DFT results

compound & space group & system & method & remark & conduction band minimum below the vacuum level [eV] & observed \\
\hline
BaAg2GeS4 & I222 & (001) surface, 4.0 Å film & DFT (PBEsol) & - & 3.67 & - \\
MgSnGe2O6 & R3 & atomically thin sheet, 2 layers & HISS & doubtful & 2.11 & - \\
NiAs-type barium oxide & - & (10-10) surface plane, 13.0 Å film & r2SCAN meta-GGA & - & 0.53 & BaO (Fm-3m): electron affinity 0.57 eV \\
antimony trisulfide (Sb2S3) & P2_1/m & atomically thin sheet, 1 layer & HSE06+D3(BJ) & - & 3.84 & - \\
zinc-blende cadmium selenide & F-43m & (110) surface plane, 8.6 Å film & r²SCAN+rVV10 & - & 4.27 & CdSe (hexagonal, P63mc): electron affinity 4.95 eV \\
InGeTe & R-3m & atomically thin sheet, 2 layers & TASK & - & 4.65 & - \\
zinc selenide (ZnSe) & R3m & (11-20) surface plane, 10.0 Å film & mBEEF & - & 3.72 & ZnSe (F-43m): electron affinity 4.09 eV (approximate value) \\
Hg2SnSiAs4 & I-4 & (100) surface plane, 15.0 Å film & HISS & - & 4.08 & - \\
Pb3TeO4I2 & Amm2 & (010) surface plane, 5.7 Å film & HISS+SOC & - & 4.24 & - \\
BaRhO6I & P312 & (11-20) surface plane, 5.2 Å film & r2SCAN meta-GGA & - & 4.53 & - \\
Cu2HfS3 & P2_1/m & (100) surface plane, 12.1 Å film & r²SCAN+D3(BJ)-ATM & - & 4.32 & - \\
La2YCu3O6 & C2/m & (110) surface, 10.8 Å film & DFT (PBEsol) & - & 1.59 & - \\
SrTe & P63/mmc & (10-10) surface, 8.0 Å film & HSE06 hybrid DFT & - & 2.81 & SrTe (Fm-3m): electron affinity 2.4 eV (temperature dependence of conductivity and thermionic emission) \\
Bi3SbS6 & Cmc2_1 & (100) surface plane, 10.9 Å film & DFT (PBEsol) & doubtful: the cells may differ in a second way, such as a distortion that only some of them made, so their differences needn't come from the stated change & 3.67 & - \\
AlBAs2 & R3m & (11-20) surface plane, 7.3 Å film & DFT (PBEsol) & - & 4.48 & - \\
Na2HgSe2 & I4/mmm & (100) surface plane, 10.6 Å film & DFT-LDA & - & 3.75 & - \\
Cs5CuBi2 & R-3m & (11-20) surface, 9.7 Å film & HISS+SOC & doubtful & 1.96 & - \\
zirconium disulfide (ZrS2) & - & atomically thin sheet & DFT-LDA & - & 5.57 & - \\
AgZnPO4 & I-4 & (100) surface, 7.7 Å film & DFT (PBEsol) & - & 4.81 & - \\
BeZnSe2 & Pmc2_1 & (010) surface plane, 19.8 Å film & TASK & - & 2.09 & - \\
TiSnS2Se2 & Imm2 & (110) surface plane, 15.3 Å film & MVS & - & 5.64 & - \\
Ta2Se3 & P21/m & (110) surface, 11.9 Å film & r²SCAN+SOC & - & 3.45 & - \\
ReSTe & P-1 & atomically thin sheet, 1 layer & HSEsol & - & 3.88 & - \\
LaGaSe2 & Pmc2_1 & (010) surface plane, 11.6 Å film & HSE06 hybrid DFT & - & 2.63 & - \\